First-principles data

crystal, symmetry, method, HSE06-calculated refractive-index anisotropy Δn, refractive index n (HSE06), lab value
GaLa₂N₃, C2/c, "HSE06, on the structure from r2SCAN, of the electrons alone, at long wavelengths", 0.137, 2.655, -
Bi2GeO5, Cmc21, "HSE06, on the structure from r2SCAN, of the electrons alone, at long wavelengths", 0.086, 2.149, -
FeSi-type RuGe, -, "HSE06, on the structure from r2SCAN, of the electrons alone, at long wavelengths", 0.000, 4.787, -
ScBiSe₃, P2₁/m, "HSE06, on the structure from r2SCAN+rVV10, of the electrons alone, at long wavelengths", 0.507, 3.100, -
pyroxene-type GaBiO₃, -, "HSE06, on the structure from r2SCAN+rVV10, of the electrons alone, at long wavelengths", 0.114, 2.135, -
wurtzite GaN, P6₃mc, "HSE06, on the structure from r2SCAN, of the electrons alone, at long wavelengths", 0.032, 2.268, refractive index 2.33
CsMgI3, P63/mmc, "HSE06, on the structure from r2SCAN+rVV10, of the electrons alone, at long wavelengths", 0.020, 1.863, -
α-SnS, -, "HSE06, on the structure from r2SCAN+rVV10, of the electrons alone, at long wavelengths", 0.259, 3.448, "SnS (Pnma): refractive index 3.6 (single crystal, doped, infrared reflectivity)"
Ga5As3Se3, Cm, "HSE06, on the structure from r2SCAN+rVV10, of the electrons alone, at long wavelengths", 0.035, 2.952, -
GdInO3, P63cm, "HSE06, on the structure from r2SCAN, of the electrons alone, at long wavelengths", 0.019, 1.976, -
NbBO₄, I4₁/amd, "HSE06, on the structure from r2SCAN, of the electrons alone, at long wavelengths", 0.005, 2.246, -
Na3LiWO5, P-1, "HSE06, on the structure from r2SCAN, of the electrons alone, at long wavelengths", 0.077, 1.758, -
KZn₂BO₃Cl₂, R32, "HSE06, on the structure from r2SCAN, of the electrons alone, at long wavelengths", 0.001, 1.526, -
O3-ScNaO₂, -, "HSE06, on the structure from r2SCAN, of the electrons alone, at long wavelengths", 0.213, 1.830, -
Sn₂AlBa₂F₁₁, P3₂, "HSE06, on the structure from r2SCAN, of the electrons alone, at long wavelengths", 0.017, 1.596, -
chromatite (CrCaO₄), -, "HSE06, on the structure from r2SCAN, of the electrons alone, at long wavelengths", 0.098, 1.805, -